Crystal  Space group  System  Method  Result  experiment
orthorhombic SrO2  Cmcm  substitutional Ba impurity at the Sr site (Ba_Sr), Ba doping level: 12.5%  evGW@r2SCAN  calculated largest gap near E_F 5.982 eV; calculated HOMO-LUMO gap 5.982 eV  -
orthorhombic InMg2PN4  Pmn2_1  substitutional Hg impurity at the In site (Hg_In), substituted fraction x = 1/8  HISS  calculated largest gap near E_F 2.005 eV; calculated HOMO-LUMO gap 1.824 eV; net magnetic moment of the simulation cell (spin only) 1 μ_B; largest atomic spin magnetic moment 0.513 μ_B  -
orthorhombic GaCsH4  Pnma  substitutional Sn impurity at the Ga site (Sn_Ga), Sn doping level: 12.5%  HISS  calculated largest gap near E_F 2.785 eV; calculated HOMO-LUMO gap 1.888 eV; net magnetic moment of the simulation cell (spin only) 1 μ_B; largest atomic spin magnetic moment 0.169 μ_B  -
monoclinic Sn5SrTe6  C2/m  -  HSE  calculated largest gap near E_F 0.743 eV; calculated HOMO-LUMO gap 0.743 eV  -
alpha-GeSe  Pnma  Fe substituting for Ge, 1 in 16  DD-PBE0  calculated largest gap near E_F 1.034 eV; calculated HOMO-LUMO gap 1.034 eV; net magnetic moment of the simulation cell (spin only) 4 μ_B; largest atomic spin magnetic moment 3.326 μ_B  undoped GeSe (Pnma): band gap 1.0 eV (single crystal, optical absorption)
monoclinic Ti2LaKO6  C2/m  neutral O monovacancy (V_O) (4-fold site), simulation box of 30 atoms  HSE  calculated largest gap near E_F 3.268 eV; calculated HOMO-LUMO gap 1.739 eV  -
triclinic ZnHgC4N4S4  P1  substitutional P impurity at the S site (P_S), substituted fraction x = 1/8  r²SCAN  calculated largest gap near E_F 1.433 eV; calculated HOMO-LUMO gap 1.194 eV  -
CuAu-ordered CuInS2  P-4m2  Pt substituting for Cu, 1 in 8  HSE  calculated largest gap near E_F 1.569 eV; calculated HOMO-LUMO gap 0.000 eV  undoped CuInS2 (chalcopyrite, I-42d): band gap 1.53 eV (300 K)
trigonal Mg2SiO4  P-3m1  -  DD-PBE0  calculated largest gap near E_F 8.511 eV; calculated HOMO-LUMO gap 8.511 eV  Mg2SiO4 (forsterite, olivine, Pnma): band gap 8.8 eV (approximate)
trigonal AlGa5P5As  P3m1  substitutional Sn impurity at the P site (Sn_P) (site 1 of 5), substituted fraction x = 1/15  GGA-PBEsol  calculated largest gap near E_F 0.572 eV; calculated HOMO-LUMO gap 0.000 eV  -
layered hexagonal MoMgN2  -  -  GAM  calculated largest gap near E_F 0.757 eV; calculated HOMO-LUMO gap 0.757 eV  -
orthorhombic CdRb2Ge  Cmcm  -  HSE03  calculated largest gap near E_F 0.436 eV; calculated HOMO-LUMO gap 0.436 eV  -